Simulation summary

In experiments on BaCO3 (Pnma), the volume is 15.19 Å³/atom (diffraction).
Q: What does DFT (r2SCAN) give for witherite (BaCO3) (space group Pnma)?
A: The average volume per atom is 15 A^3/atom.

Q: What does HSE06+D3 give for rhombohedral I$_2$Sn$_2$Te (space group R$\bar{3}$m, #166)?
A: The calculated smallest direct gap is 1.13 eV, the calculated band gap with SOC is 0.94 eV, the crystal density is 5.80 g/cc and the energy relative to the most stable decomposition products is 21 meV per atom.

Task: estimate the DFT (r2SCAN) result for rhombohedral Ge$_5$N$_{10}$O$_6$Re$_4$Zn$_3$ (space group R3m, #160).
Answer: r2SCAN-calculated ε$_{inf}$ 7.15

Q: What does DFT (r2SCAN) give for monoclinic AlCaLi$_2$LuMgN$_4$ (space group P2$_1$/m, #11)?
A: The crystal density is 4.87 g/cc, the energy relative to the most stable decomposition products is 54 meV per atom and the atomisation energy per atom is 4.61 eV per atom.